DFT results

Within r2SCAN, AlCdSbS (space group Pna2₁) is found to have an E_f of -0.57 eV/atom. FeCd₂I₆ (space group P3̄1m) was studied in r²SCAN+rVV10, where its E_f equals -0.57 eV/atom. La8CuGa7O24 (space group P-1) was studied in HSE06, where its E_f equals -2.69 eV/atom. Ti₄Fe₃CaO₁₂ (space group Im3̄) was studied in r²SCAN+U, where its E_f equals -2.78 eV/atom. Within r2SCAN, Pt₃Mn (space group I4/mmm) is found to have an E_f of -0.44 eV/atom. Within r2SCAN, HgCu₂SiSe₂S₂ (space group C2) is found to have an E_f of -0.42 eV/atom. Within r2SCAN, Mg₂SrO₃ (space group Immm) is found to have an E_f of -2.90 eV/atom. CoSmB (space group P4/nmm) was studied in r2SCAN, where its E_f equals -0.42 eV/atom. Within r²SCAN+rVV10, K2Re3S6 (space group C2/c) is found to have an E_f of -0.94 eV/atom. Within r²SCAN+rVV10, PtGeSe (space group Pca2₁) is found to have an E_f of -0.63 eV/atom. Within r²SCAN+rVV10, InHf₂C MAX phase is found to have an E_f of -0.84 eV/atom. Within r2SCAN, RhSrSb (space group Pnma) is found to have an E_f of -0.82 eV/atom. Within r2SCAN, ordered Cd₀.₁₂₅Zn₀.₈₇₅O (space group Cm) is found to have an E_f of -1.56 eV/atom. OsSn₁₁Ba₄O₁₆ (space group P1) was studied in r2SCAN, where its E_f equals -1.71 eV/atom. MgSrF₄ (space group Cmc2₁) was studied in r2SCAN, where its E_f equals -4.04 eV/atom. Within r²SCAN+rVV10, MgCdZn2Te4 (space group I-4) is found to have an E_f of -0.64 eV/atom. Within LDA, As₃Te₄ (space group R3̄m) is found to have an E_f of 0.03 eV/atom. ordered ZnSiSb₁.₉₃₇₅P₀.₀₆₂₅ (space group C2) was studied in HSEsol, where its E_f equals -0.03 eV/atom. CdZn15Si8O40 (space group P1) was studied in r2SCAN, where its E_f equals -1.85 eV/atom. Within r2SCAN, YCr2Si2C (space group P4/mmm) is found to have an E_f of -0.45 eV/atom. K₂Rb₂OBr₂ (space group I4/mmm) was studied in r²SCAN+rVV10, where its E_f equals -1.66 eV/atom. ZnDyCsO₃ (space group Cmcm) was studied in HSE06, where its E_f equals -2.31 eV/atom. Within rev-vdW-DF2, TbSeBr (space group Pmmn) is found to have an E_f of -1.91 eV/atom. Ti₅C₃Se₂ (space group R3̄m) was studied in r2SCAN, where its E_f equals -1.17 eV/atom. Co₉CeSi₄ (space group I4/mcm) was studied in r2SCAN, where its E_f equals -0.39 eV/atom. NbMgN₂ (space group P6₃/mmc) was studied in r2SCAN, where its E_f equals -1.25 eV/atom. Bi₂Sc₃Te (space group P6̄2m) was studied in r²SCAN+rVV10, where its E_f equals -1.05 eV/atom. ScZrTe4 (space group P2/m) was studied in r²SCAN+D4, where its E_f equals -1.08 eV/atom. Zr₂SiAsSe₂ (space group P4̄m2) was studied in r²SCAN+rVV10, where its E_f equals -1.23 eV/atom. LaAsTe (space group Pnma) was studied in r2SCAN, where its E_f equals -1.50 eV/atom. Within HSEsol, InGa15Te8Se32 (space group I-4) is found to have an E_f of -0.51 eV/atom. Heusler SnTiNi₂ was studied in r²SCAN+rVV10, where its E_f equals -0.46 eV/atom. In experiments on it, the formation enthalpy is -187 kJ/mol (298 K, direct reaction calorimetry).